| formula | symmetry | system | theory | remark | result | lab value |
|---|---|---|---|---|---|---|
| Ni3Ti-type TiPd3 | - | - | r2SCAN+SOC | - | formation energy per atom -0.7 eV per atom | formation enthalpy -260 kJ/mol, or -0.674 eV per atom |
| orthorhombic KSrBrI2 | Cmcm | neutral Sr(I), 30 atoms per supercell | vdW-DF2 | - | calculated maximum bandgap in the neighbourhood of the Fermi energy 2.396 eV; calculated HOMO-LUMO gap 0.017 eV | - |
| Mg6ZnIn2 | P-62m | (10-10) surface, 21.0 Å film | rev-vdW-DF2 | - | work function φ 4.0 eV | - |
| hexagonal diplatinum silicide | P-62m | Cr(Si) (site 1 of 2), dopant: Cr, 11.1% | optB86b-vdW | - | average DOS within approximately ±0.4 eV of the Fermi level 0.378 states/eV per atom; near-E_F spin polarization 39.12 %; total spin moment per cell 2.308 Bohr magnetons; maximum spin magnetic moment on a single atom 2.346 Bohr magnetons | - |
| orthorhombic Zr2PtPd | Pmn21 | - | r2SCAN | - | cell length a 4.388 angstrom; lattice parameter b 6.398 angstrom; unit cell dimension c 5.429 angstrom; crystallographic density D_x 10.55 g/cm^3; average nearest-neighbor distance 2.771 angstrom; mean separation ⟨d⟩ between palladium and its 9 closest neighbors 2.840 angstrom | - |
| Sc6PtTe2 | P-62m | - | PET-MAD-S 1.6 (machine-learned potential) | - | elastic stiffness c44 53.66 GPa; VRH Poisson's ratio 0.285; polycrystalline P-wave velocity 4.499 km/s; shear sound speed (polycrystalline) 2.466 km/s; θ_D from elastic constants 291.3 K | - |
| cubic Ba2PtInO6 | Fm-3m | neutral V(Ba), 30 atoms per supercell | r2SCAN | - | average DOS within approximately ±0.4 eV of the Fermi level 0.667 states/eV per atom | - |
| cubic barium zirconium oxide | Pm-3m | P(O), dopant: P, 4.17% | r2SCAN | - | total spin moment per cell 1 Bohr magnetons; maximum spin magnetic moment on a single atom 0.468 Bohr magnetons | - |
| LaNiGe | P4/nmm | neutral La interstitial, 24-atom cell, from the pure elements | PET-MAD-S 1.6 (machine-learned potential) | - | formation enthalpy 2.4 eV | - |
| Cu2GaAlTe4 | I-4 | - | LDA | - | calculated maximum bandgap in the neighbourhood of the Fermi energy 0.544 eV; calculated HOMO-LUMO gap 0.544 eV | Cu2GaAlTe4 (alloy, I-42d): band gap 1.42 eV (nanostructure) |
| rhombohedral SrNi4O8 | R-3m | Be(O) (site 1 of 2), 1 out of 16 | N12 | - | average DOS within approximately ±0.4 eV of the Fermi level 0.379 states/eV per atom; near-E_F spin polarization 29.35 %; total spin moment per cell 6.242 Bohr magnetons; maximum spin magnetic moment on a single atom 1.486 Bohr magnetons | - |
| tetragonal MoIr2Co | I4/mmm | neutral Co(Mo), 32 atoms per supercell | r2SCAN | - | average outward displacement of the defect's nearest neighbors -0.009 angstrom; maximum displacement of a host atom from its unrelaxed position 0.020 angstrom | - |
| hexagonal V4C2PS | P-6m2 | (11-20) surface plane, film thickness 6.1 Å | PET-OMAD-S (machine-learned potential) | - | surface energy σ 2.4 J/m2 | - |
| monoclinic Au3Al3Se5S | Cm | - | HSE06 | - | crystallographic density D_x 6.795 g/cm^3; average nearest-neighbor distance 2.405 angstrom; cell length a 6.452 angstrom; lattice parameter b 11.18 angstrom; unit cell dimension c 7.750 angstrom; β angle of the conventional unit cell 106.2 deg | - |
| triclinic Fe4Sb4SeS3 | P1 | - | HSE06 | - | mean separation ⟨d⟩ between sulfur and its 3 closest neighbors 2.231 angstrom | - |
| triclinic Cu4CoSnSiS7 | P1 | - | PBEsol | not the ground state | formation energy per atom -0.4 eV per atom | - |
| monoclinic Pb3SSe2 | C2/c | (010) surface plane, film thickness 12.8 Å | r2SCAN | - | calculated electronic band gap 1.3 eV | - |
| hexagonal Mg2MnNi3 | P63/mmc | (10-10) surface plane, film thickness 4.2 Å | HISS | - | average DOS within approximately ±0.2 eV of the Fermi level 0.397 states/eV per atom; near-E_F spin polarization -9.71 %; maximum spin magnetic moment on a single atom 4.088 Bohr magnetons | - |
| tetragonal NbPd8 | I4/mmm | (100) surface plane, film thickness 12.4 Å | HSE06 | - | calculated electronic band gap 0.0 eV | - |
| rock-salt neptunium monotelluride | - | (110) surface plane, film thickness 8.6 Å | PBEsol | - | work function φ 3.3 eV | - |
| orthorhombic V2TaNbO8 | Immm | (010) surface plane, film thickness 9.8 Å | r2SCAN | - | surface energy σ 1.2 J/m2 | - |
| tetragonal Na4UO5 | I4/m | (001) surface plane, film thickness 4.6 Å | HISS+SOC | doubtful: it includes the strain energy of another functional's geometry | surface energy σ 0.5 J/m2 | - |
| orthorhombic NiAuSn2 | Pmmn | - | PBEsol+DMFT | - | calculated electronic band gap 0.0 eV | - |
| orthorhombic MgVO3 | Cmcm | (110) surface plane, film thickness 9.3 Å | HSE06 | - | magnetization M 0.2 μ_B/atom | - |